Simulation summary

Compound & Symmetry & System & Functional & Remark & top zone-centre optical mode [cm^-1] & measured \\
\hline
ZnAl2O4 spinel & Fd-3m & -0.75% uniaxial strain along [110] & DFT (PBEsol) & without LO-TO splitting & 755 & unstrained ZnAl2O4 (Fd-3m): highest zone-centre phonon = 758 cm⁻¹ (single crystal, Raman) \\
orthorhombic AuSb & Cmcm, No. 63 & - & r2SCAN meta-GGA & without LO-TO splitting & 158 & - \\
ScCo2Al & Fm-3m & on the lattice of ScCo2Sn & HSE06 hybrid DFT & doubtful; without LO-TO splitting & 264 & - \\
monoclinic Ba2CaNbO6 & C2/m, No. 12 & uniaxial [100] strain of -3% & PET-MAD-S 1.6 (machine-learned potential) & without LO-TO splitting & 762 & - \\